DFT results

formula; symmetry; case; functional; remark; result; experiment
hexagonal palladium(II) selenide (PdSe); P63/mmc; -; SevenNet-l3i5 (machine-learned potential); -; volume 19 Å³ per atom; PdSe (P42/mbc): volume = 19.50 Å³/atom (153 K, diffraction)
CSiO4; F-43m; -; MACE-MPA-0 (machine-learned potential); -; "polycrystalline longitudinal sound velocity 11.40 km/s; polycrystalline shear wave velocity 5.748 km/s; θ_D from the mean sound velocity 806.5 K"; -
orthorhombic Ga4NPAs2; Ama2; -; PBEsol; -; energy relative to the I-4 ordering 3.132 meV/atom; -
hexagonal MoWTaAs3; P-6m2; on the lattice of TaWMoP3; r2SCAN+SOC; -; computed energy band gap 0.0 eV; -
monoclinic Si4C; Cm; -; PET-OMAD-S (machine-learned potential); -; volume 16 Å³ per atom; -
rhombohedral Zr4HfO10; R-3m; at 20 GPa; MACE-MPA-0 (machine-learned potential); -; volume 11 Å³ per atom; -
monoclinic InTlMg10; C2; -1.2% biaxial strain in the (001) plane; PET-MAD-S 1.6 (machine-learned potential); -; volume 22 Å³ per atom; -
W2SSe3; P3m1; -; MACE-MPA-0 (machine-learned potential); doubtful: it includes the strain energy of another functional's geometry; formation energy from the elements -0.6 eV/atom; -